DFT results

We ran HSEsol on ordered K0.5Li0.5CuBr2 [I222] and found that its volume is 27.1 Å³/atom.
When Nb4V2C3 [P31m] is calculated with optB88-vdW, the volume is 13.1 Å³/atom.
When ordered Si0.5Ge0.5 [P-3m1] (-1.5% biaxial strain in the (0001) plane) is calculated with Tersoff (force field), the volume is 20.8 Å³/atom.
When ordered Hf0.5Zr0.5Rh3 [P4/mmm] is calculated with DFT (PBEsol), the volume is 14.8 Å³/atom.
When ordered Cs0.5K0.5SbO2 [C2] is calculated with DFT-LDA (remark: doubtful: it relaxed to a cell whose proportions differ from the given one's by over 8%), the volume is 20.7 Å³/atom.
We ran HSE06 hybrid DFT on PbSnTe2 [R3m] (+2.4% uniaxial strain along [1-100]) and found that its volume is 35.3 Å³/atom.
We ran r²SCAN+D3(BJ) on F [Fmmm] (at 3 GPa) (remark: doubtful: two programs disagree under rVV10) and found that its volume is 11.8 Å³/atom.
We ran r2SCAN meta-GGA on ScNb2Zn6 [P6/mmm] and found that its volume is 15.7 Å³/atom.
When ordered HfS1.75Te0.25 [Pm] is calculated with rVV10, the volume is 24.0 Å³/atom.
When B7NP6 [I-4m2] is calculated with DFT (PBEsol), the volume is 10.7 Å³/atom.
We ran EAM (force field) on Nb [Fd-3m] and found that its volume is 19.3 Å³/atom. When Nb (Im-3m) is measured, the volume is 17.98 Å³/atom (diffraction).
We ran HISS on PtTe [P63/mmc] and found that its volume is 21.4 Å³/atom. Measurements on PtTe (P63/mmc) find a volume of 19.93 Å³/atom (diffraction).
When Li3InAl2Te6 [I-4] is calculated with DFT (PBEsol), the volume is 30.4 Å³/atom.
When MgSnAsSb [R3m] is calculated with PET-OMat-S (machine-learned potential), the volume is 31.9 Å³/atom.
We ran HSE06 hybrid DFT on Ag2B [Pnnm] (remark: doubtful: it relaxed to a cell whose proportions differ from the given one's by over 8%) and found that its volume is 15.7 Å³/atom.
When Cd2HgS2Se [P1] is calculated with r²SCAN+D3(BJ), the volume is 22.8 Å³/atom.